Pb$_{2}$Zn$_{2}$Se$_{3}$Te (space group Pm), at the lattice parameters of Cd$_{2}$Zn$_{2}$Se$_{3}$Te by DFT-HSE06 (remark: doubtful: the step to a band edge, which was taken from another method's bands, may not hold here) -> theoretical energy band gap 0.62 eV
LuTaS$_{2}$Se$_{2}$, ultrathin sheet by DFT-PBEsol -> theoretical energy band gap 0.00 eV
WIrCoNi (space group Pmmm) by DFT-PBE -> theoretical energy band gap 0.00 eV
NiSi2 (space group Fm-3m), +3% biaxial strain in the (001) plane, other dimensions held by AM05 -> theoretical energy band gap 0.00 eV
NaLaZr$_{2}$O$_{6}$ (space group I$\bar{4}$2m) by mBJ -> theoretical energy band gap 4.11 eV
SnGeSi$_{4}$N$_{8}$ (space group Pm) by HSE06@PBE -> theoretical energy band gap 4.05 eV
aluminium phosphide (space group P6$_{3}$mc), at the lattice parameters of AlAs by DFT-PBE -> theoretical energy band gap 2.02 eV [experimental value: unstrained AlP (F-43m): band gap = 2.45 eV (300 K, indirect)]
cubic Ba$_{2}$BiTaO$_{6}$, ε$_{biax}$ = -0.8% in the (001) plane by DFT-HSE06 -> theoretical energy band gap 3.73 eV [experimental value: Ba2BiTaO6 (R-3): band gap = 3.2 eV (film, 40 nm, optical absorption)]
PbFCl-type zirconium oxysulfide, ε$_{biax}$ = -1.2% in the (110) plane by DFT-HSE06 -> theoretical energy band gap 1.64 eV
Pt$_{3}$NiAl$_{4}$ (space group R3), uniaxial [1$\bar{1}$00] strain of +2%, laterally clamped by DFT-PBEsol -> theoretical energy band gap 0.00 eV
TiSn3S7Se (space group P3m1) by DFT (LDA) (remark: doubtful: the gap is so narrow that the bands may be crossed or inverted) -> theoretical energy band gap 0.14 eV
cubic CeBaNaAsO6 (space group F-43m), -1.5% biaxial strain in the (001) plane by DFT-PBEsol -> theoretical energy band gap 1.87 eV
PbGe$_{3}$Se$_{4}$ (space group Cm), +2% (010) biaxial strain, out-of-plane dimension fixed by DFT-HSE06 -> theoretical energy band gap 0.52 eV
La$_{2}$AlAs$_{3}$ (space group P$\bar{6}$m2) by PBE+SOC -> theoretical energy band gap 0.00 eV
TaGeSi (space group I4mm), at the lattice parameters of WGeSi by DFT (LDA) -> theoretical energy band gap 0.00 eV [experimental value: unstrained TaGeSi (phase not stated): band gap = 0 eV (metallic, no gap)]
MgHg$_{5}$Se$_{3}$Te$_{3}$ (space group P3m1) by HSEsol -> theoretical energy band gap 0.00 eV
In$_{2}$GeSiO$_{7}$ (space group Cm), ε$_{biax}$ = +3.6% in the (001) plane by DFT-PBEsol -> theoretical energy band gap 2.08 eV
B2 nickel monoaluminide, P = 2 GPa by DFT-PBE -> theoretical energy band gap 0.00 eV [experimental value: NiAl (CsCl structure, Pm-3m) at ambient pressure: band gap = 0 eV (metallic, no gap)]
HfZr$_{3}$O$_{8}$ (space group I$\bar{4}$2m) by GW (G₀W₀@PBEsol) -> theoretical energy band gap 5.80 eV
platinum silicide (space group P2$_{1}$3) by AM05 -> theoretical energy band gap 0.00 eV [experimental value: PtSi (B31, Pnma): band gap = 0 eV (a metal, no gap)]
HfTi$_{2}$S$_{5}$Se (space group P3m1) by DFT-PBE -> theoretical energy band gap 0.00 eV
WTe2, sheet by DFT-HSE06 -> theoretical energy band gap 1.50 eV
GaAl$_{2}$BN$_{4}$ (space group Aem2) by PBE0@PBE -> theoretical energy band gap 4.87 eV
Pb$_{2}$FeSe$_{2}$Te (space group P3m1) by DFT-r2SCAN -> theoretical energy band gap 0.00 eV